First-principles data

With HSE06 hybrid DFT, we obtain for orthorhombic CaLiSb in Pnma, No. 62 a calculated band gap Eg of 1.22 eV.
With HSE06 hybrid DFT, we obtain for Ge2SeS in Pmc21 a calculated band gap Eg of 1.38 eV. As measured, Ge2SeS (alloy, Pnma) has a band gap of 1.28 eV (optical absorption).
With HSE06 hybrid DFT, we obtain for half-Heusler CoZrSb a calculated band gap Eg of 1.57 eV.
Calculations on rhombohedral BiLa3O6 in R-3, No. 148 with HSE06 hybrid DFT yield a calculated band gap Eg of 3.87 eV.
Calculations on monoclinic YI2Cl in C2/m, No. 12 with HSE06 hybrid DFT yield a calculated band gap Eg of 3.76 eV.
Calculations on KNaS in Pnma with HSE06 hybrid DFT yield a calculated band gap Eg of 3.62 eV.
With HSE06 hybrid DFT, we obtain for tetragonal Bi2LuO4Br in P4/mmm, No. 123 a calculated band gap Eg of 2.38 eV.
With HSE06 hybrid DFT, we obtain for orthorhombic Ti2BaO5 in Pnma, No. 62 a calculated band gap Eg of 4.54 eV. In the lab, Ti2BaO5 (C2) shows an optical gap of 3.4 eV (roughly, at an unstated temperature, from the optical absorption edge, on a single crystal).
With r2SCAN+rVV10, we obtain for tetragonal Ta3S2 in I4/mmm, No. 139 a calculated band gap Eg of 0.00 eV.
Calculations on trigonal Zr2HfSe6 in P-3m1, No. 164 with r2SCAN meta-GGA yield a calculated band gap Eg of 0.77 eV.
With HSE06 hybrid DFT, we obtain for tetragonal NaRbS in P4/nmm, No. 129 a calculated band gap Eg of 3.47 eV.
Calculations on Ba3AlF9 in Pnma with r2SCAN meta-GGA yield a calculated band gap Eg of 7.67 eV.
With DD-RSH-CAM with spin-orbit coupling, we obtain for trigonal ZnAgLaAs2 in P3m1, No. 156 a calculated band gap Eg of 0.52 eV.
With r2SCAN meta-GGA, we obtain for β-HgS a calculated band gap Eg of 0.00 eV. In experiments on HgS (F-43m), the optical gap is 0.54 eV (film, absorption edge from transmission and reflection).
Calculations on orthorhombic SnNa2Br4 in Cmmm, No. 65 with HSE06 hybrid DFT yield a calculated band gap Eg of 3.38 eV.
With DD-RSH-CAM with spin-orbit coupling, we obtain for tetragonal BeLiAs in P4/nmm, No. 129 a calculated band gap Eg of 1.62 eV.
Calculations on tetragonal Ga7AgEu2 in P-4m2, No. 115 with r2SCAN meta-GGA yield a calculated band gap Eg of 0.00 eV.
Calculations on ScB3O6 in C2 with HSE06 hybrid DFT yield a calculated band gap Eg of 6.21 eV.
With r2SCAN meta-GGA, we obtain for tetragonal Zn3Rh in I4/mmm, No. 139 a calculated band gap Eg of 0.00 eV.
With HSE06 hybrid DFT, we obtain for rhombohedral ZnCd4O5 in R3m, No. 160 a calculated band gap Eg of 1.10 eV. Experiment gives Cd0.8Zn0.2O (alloy, Fm-3m) an optical gap of 2.52 eV (film, Optical gap).
With HSE06 hybrid DFT, we obtain for monoclinic Sn2K2Se5 in C2/c, No. 15 a calculated band gap Eg of 1.68 eV.
Calculations on monoclinic AsSe2 in C2, No. 5 with HSE06 hybrid DFT yield a calculated band gap Eg of 1.96 eV.
With r2SCAN meta-GGA, we obtain for tetragonal ZnRu5Si4 in P4/mmm, No. 123 a calculated band gap Eg of 0.00 eV.
With r2SCAN meta-GGA, we obtain for triclinic MgSi7P10 in P1, No. 1 a calculated band gap Eg of 1.38 eV.
Calculations on orthorhombic Cu4Bi2O5 in Pnna, No. 52 with DD-r2SCANH with spin-orbit coupling yield a calculated band gap Eg of 2.06 eV.
Calculations on SiAsTe3 in R-3 with HSE06 hybrid DFT yield a calculated band gap Eg of 1.03 eV.
With r2SCAN meta-GGA, we obtain for monoclinic RuBiTe in P21/c, No. 14 a calculated band gap Eg of 0.44 eV.
Calculations on Er5Ge3N in P63/mcm with HSE06 hybrid DFT (remark: 4f levels left out) yield a calculated band gap Eg of 0.00 eV.
With r2SCAN meta-GGA, we obtain for orthorhombic Ga4Fe3Sc2 in Cmc21, No. 36 a calculated band gap Eg of 0.00 eV.
With r2SCAN meta-GGA, we obtain for monoclinic Ru2Y5O12 in C2/m, No. 12 a calculated band gap Eg of 1.26 eV.
With HSE06 hybrid DFT, we obtain for rhombohedral MnZnO3 in R-3, No. 148 a calculated band gap Eg of 3.45 eV.
With HSE06 hybrid DFT, we obtain for monoclinic InNaSi2O6 in C2/c, No. 15 a calculated band gap Eg of 5.66 eV.